DFT results

| compound | space group | case | theory | remark | ionization potential [eV] | measured |
|---|---|---|---|---|---|---|
| Ca2SeS | R-3m | (21-34) surface, ending in Ca2SeS over Ca2SeS, from the bulk band edges | DFT-HSE06 | - | 5.2 | - |
| BaBOF3 | P21/c | (010) surface, ending in F over B, from the bulk band edges | DFT-r2SCAN | - | 10.1 | - |
| (101) Cu2MgGeSe4 surface | I-42m | Cu-terminated, with Se beneath, from the bulk band edges | DFT-HSE06 | - | 6.1 | - |
| (001) La2O2Te surface | I4/mmm | terminated by a half-occupied layer of Te, with La beneath, from the bulk band edges | DFT-r2SCAN | - | 6.1 | - |
| Zn4B6O12S | I-43m | (100) surface, ending in half a plane of B over 2 Zn, from the bulk band edges | DFT-r2SCAN | - | 8.1 | - |
| (10-12) CaZn2Sb2 surface | P-3m1 | Sb-terminated, with Zn beneath, from the bulk band edges | DFT-HSE06 | - | 4.4 | - |
| (110) Ba2TbNbO6 surface | I4/m | O-terminated, with TbNbO2 beneath, from the bulk band edges | DFT-HSE06 | 4f levels left out | 6.3 | - |
| (0001) CaZn2P2 surface | P-3m1 | Zn-terminated, with P beneath, from the bulk band edges | DFT-r2SCAN | - | 4.6 | CaZn2P2 (P-3m1): ionisation energy = 5 eV (powder, photoelectron yield spectroscopy) |
| (010) BaSiN2 surface | Cmce | Ba-terminated, with 2 N beneath, from the bulk band edges | DFT-HSE06 | The ionisation energy lies outside the usual range, so it may be wrong | 2.0 | - |
| Sr2P4O12·6H2O | P-1 | (001) surface, ending in H over O, H, H and O, from the bulk band edges | DFT-r2SCAN | - | 7.4 | - |
| (001) SrAgBiSe3 surface | P2_1/m | Se-terminated, with BiSe beneath, from the bulk band edges | DFT-HSE06 | - | 5.8 | - |
| (110) quadruple perovskite YMn3Al4O12 surface | - | terminated by 2 O, with O beneath, from the bulk band edges | r²SCAN+U | - | 7.5 | - |
| Si2BAs | I-42d | (101) surface, ending in half a plane of Si over As, from the bulk band edges | DFT-r2SCAN | - | 5.0 | - |
| (11-20) Mg3IrO6 surface | R-3 | O-terminated, with 2 Mg beneath, from the bulk band edges | DFT-r2SCAN | - | 5.9 | - |
| Al2SiTe | I-42d | (101) surface, ending in half a plane of Al over Te, from the bulk band edges | DFT-HSE06 | - | 5.1 | - |
| (11-20) SiC surface | P3m1 | SiC-terminated, with SiC beneath, from the bulk band edges | DFT-r2SCAN | - | 6.1 | SiC (phase not stated): ionisation energy = 6.46 eV (p-type; sum of electron affinity and band gap) |
| (10-11) La3FeSiS7 surface | P6_3 | terminated by a half-occupied layer of S, with LaS beneath, from the bulk band edges | DFT-HSE06 | - | 4.5 | - |
| β-Ni2As2O7 | C2/m | (111) surface, ending in O over O and Ni, from the bulk band edges | DFT-HSE06 | - | 8.7 | - |
| Ba2LaRuO6 | R-3 | (11-20) surface, ending in half a plane of O over O, from the bulk band edges | DFT-HSE06 | - | 6.0 | - |
| cinnabar (HgS) | P3221 | (11-20) surface, ending in S over 2 Hg, from the bulk band edges | r²SCAN+rVV10 | - | 6.3 | HgS (phase not stated): ionisation energy = 5.9 eV (photoelectric threshold) |
| (0001) Ge4As2Te7 surface | R-3m | Te-terminated, with As beneath, from the bulk band edges | r²SCAN+rVV10 | - | 4.3 | - |
| (21-34) La6WO12 surface | R-3 | terminated by 2 O, with La6WO8 beneath, from the bulk band edges | DFT-HSE06 | - | 5.7 | - |
| (010) BaIr2Si9 surface | C2/c | terminated by a half-occupied layer of Si, with Ba beneath, from the bulk band edges | DFT-r2SCAN | - | 4.7 | - |
| (010) ordered Ba0.75Ca0.25O surface | Amm2 | terminated by a half-occupied layer of Ba, with O beneath, from the bulk band edges | DFT-HSE06 | - | 3.4 | - |